DFT results

crystal; symmetry; system; method; remark; result; measured
LaCr2P2; I4/mmm; -; HSE03; -; computed band-gap energy 0.00 eV; -
GaSc3O; Pm-3m, no. 221; neutral missing O atom, 40-atom cell, from the pure elements; PBEsol; -; ΔE_f 6.88 eV; -
Al2GaN3; C2/m, no. 12; -; HSE06; -; computed band-gap energy 4.31 eV; Al2GaN3 (alloy, P63mc): band gap 4.87 eV (film, optical transmittance and reflectance)
Mn2YB2; I4/mmm, no. 139; Al at the B position, 1 in 10; r2SCAN+rVV10; -; "DOS within ~0.4 eV of E_F 0.484 states/eV per atom; near-E_F spin polarization -18.84 %; net μ_spin per cell 21.21 μ_B; highest spin moment of any atom 2.304 μ_B"; -
NaHSe; Ama2, no. 40; neutral missing Na atom, 24-atom cell, from the pure elements; LDA; doubtful: it includes the strain energy of another functional's geometry; ΔE_f 3.53 eV; -
RhTaZr2(110); P4/mmm, no. 123; 4.6 Å film; PBEsol; -; work function 3.83 eV; -
AuPd2La5; I4/mcm, no. 140; neutral missing La atom (12-fold site), 32-atom cell, from the pure elements; r²SCAN; -; ΔE_f 1.24 eV; -
In2PSb; Pm; neutral In-on-P antisite (site 2 of 3), 24-atom cell, from the pure elements; MS0; doubtful: it includes the strain energy of another functional's geometry; ΔE_f 1.70 eV; -
Zn2CdTe3; Cmc21; neutral H interstitial, 36-atom cell; r²SCAN; -; largest displacement magnitude among host-lattice atoms 0.615 angstrom; -
SnHfSe2Te2(010); C2/m, no. 12; 7.7 Å film; r²SCAN; doubtful: it includes the strain energy of another functional's geometry; γ_surf 0.42 J m-2; -
Pb3Ca5(10-11); P63/mcm, no. 193; 5.2 Å film; r²SCAN; -; DOS within ~0.2 eV of E_F 0.360 states/eV per atom; -
CaTlSCl; R3m; -; optB88-vdW; -; V/N 28.3 Å^3/atom; -
PbZr2Ba3O9; P-3m1, no. 164; Bi at the Zr position, 1 in 6; LDA; doubtful: it includes the strain energy of another functional's geometry; substitution energy E_sub 8.34 eV; -
Ga5P2AsSb2; Imm2, no. 44; -; MACE-MPA-0 (machine-learned potential); -; lowest Γ-point phonon frequency excluding acoustic modes (imaginary reported as negative) 51.06 cm^-1; -
SnHgTl2Te4(100); I-42m, no. 121; 16.8 Å film; r2SCAN+rVV10; doubtful: it includes the strain energy of another functional's geometry; γ_surf 0.30 J m-2; -
Bi8PbInAl2Sr4; Pmm2, no. 25; -; LDA; doubtful: it includes the strain energy of another functional's geometry; alloy formation enthalpy from the Pmma parent compounds Sr2AlInBi4 and Sr2AlPbBi4 -2.331 meV atom⁻¹; -
In3Rh2Ti3; P-62m, no. 189; neutral In-on-Ti antisite, 24-atom cell, from the pure elements; PET-OMat-S (machine-learned potential); -; ΔE_f 1.28 eV; -
In2Hf6N; P-3m1, no. 164; -; rev-vdW-DF2; doubtful: it includes the strain energy of another functional's geometry; ΔE_f -0.63 eV atom⁻¹; -
Sn2SiGeO6; C2/m, no. 12; -; r2SCAN+D3(BJ); -; ΔE_f -1.75 eV atom⁻¹; -
Al4GaPAs4(100); Imm2, no. 44; 8.0 Å film; r2SCAN+D4; -; CBM depth below vacuum 4.09 eV; -
Ag3PSe4(100); Pmn21, no. 31; 7.8 Å film; r²SCAN; -; CBM depth below vacuum 3.88 eV; -
BaRh2Sb; R-3m; Ge substituting for Sb, 1 in 8; r2SCAN+rVV10; -; DOS within ~0.4 eV of E_F 0.447 states/eV per atom; -
InMg3; P63/mmc, no. 194; -; HSE12s; -; DOS within ~0.4 eV of E_F 0.403 states/eV per atom; -
ScSbTe(100); I4/mmm, no. 139; 6.2 Å film; r2SCAN+D3(BJ); -; work function 4.76 eV; -
GaOs3Co; Cm, no. 8; -; optPBE-vdW; -; V/N 13.8 Å^3/atom; -
Co2ZrY(110); P4/mmm, no. 123; 6.8 Å film; LDA; -; DOS within ~0.2 eV of E_F 0.945 states/eV per atom; -
Ag4ScY; Cmmm, no. 65; -; HSE06; -; computed band-gap energy 0.00 eV; -
GaIn2Sc2N5; Immm, no. 71; neutral interstitial F atom, 30-atom cell, from the pure elements; SevenNet-0 (machine-learned potential); -; ΔE_f -0.52 eV; -
Al3Cu2Sr; Cmcm, no. 63; -; r²SCAN; -; "unit cell dimension a 10.52 angstrom; lattice constant b 8.094 angstrom; unit cell dimension c 5.154 angstrom"; -
Zn3Hg2SeTe4; Cm, no. 8; I at the Te position (site 3 of 4), 1 in 12; r2SCAN+rVV10+SOC; doubtful: it includes the strain energy of another functional's geometry; substitution energy E_sub 0.81 eV; -
Zn3S2Se; Cmc21; (110) surface, 11.3 Å film; vdW-DF2; -; computed band-gap energy 2.04 eV; -
Au2SrGe2; Cmme, no. 67; As at the Ge position (4-fold site), 1 in 12; PBEsol; -; DOS within ~0.4 eV of E_F 0.389 states/eV per atom; -